DFT results

LDA predicts that half-Heusler IrTiAs (remark: without LO-TO splitting) has a highest zone-center phonon frequency of 260 cm-1.
HSE06+D3(BJ) predicts that GeGaSbSe (P3m1) has a calculated band gap of 0.46 eV.
PBEsol gives Ca₂BN₂I (R-3m) a lowest optical phonon at the zone centre (negative if imaginary) of 73.71 cm⁻¹, a mean lattice thermal conductivity at 300 K of 5.354 W/(m K), a lattice thermal conductivity across the c axis at 300 K of 6.577 W/(m K), a lattice thermal conductivity along the c axis at 300 K of 2.908 W/(m K) and a mean lattice thermal conductivity at 300 K with a single isotope of each element of 5.410 W/(m K).
DSH gives cubic BAs (F-43m) (-1% uniaxial strain along [001]) a calculated band gap of 1.69 eV. In experiments on unstrained BAs (zincblende, F-43m), the band gap is 1.82 eV.
PBEsol gives GeSi3O8 (Pmmm) a volume of 8.2 Å³/atom.
PET-OMAD-S (machine-learned potential) gives Ga₂InSb₃ (P6₃mc) a volume of 30.5 Å³/atom.
SCAN+rVV10 predicts that GaCo₂LiS₄ (I-42m) has a calculated smallest direct gap of 1.800 eV.
LDA gives PtVHfS₆ (P3m1) (remark: doubtful: it includes the strain energy of another functional's geometry) a formation energy of -1.02 eV/atom.
BEEF-vdW gives HfTe₃ (P2₁/m) a density of states within about 0.4 eV of the Fermi level of 0.320 states/eV per atom.
BEEF-vdW predicts that ordered GeS₁.₅Te₀.₅ (Pm) has a density of states within about 0.2 eV of the Fermi level of 0.281 states/eV per atom.
HSE06 gives CoLa₂Ge (R3m) a volume of 29.9 Å³/atom.
HSE06 predicts that Al₃OsMn₂ (P4/mmm) (remark: doubtful; without LO-TO splitting) has a highest zone-center phonon frequency of 416 cm-1.
HISS+SOC gives Be2Zn2TeS3 (Pm) a calculated band gap of 3.04 eV.
GW (G₀W₀@PBE) predicts that ordered Mg₀.₅Zn₀.₅O (P-6m2) (at 1.5 GPa) has a calculated band gap of 3.04 eV. In the lab, Mg0.5Zn0.5O (alloy, P63mc) shows a band gap of 4.5 eV (film).
HSE06 predicts that Zr₂PbCaO₆ (Imm2) has a calculated band gap of 4.41 eV.
HSE06 gives Zn₂PbTe₃ (Imm2) (on the lattice of HgZn2Te3) a calculated smallest direct gap of 2.131 eV.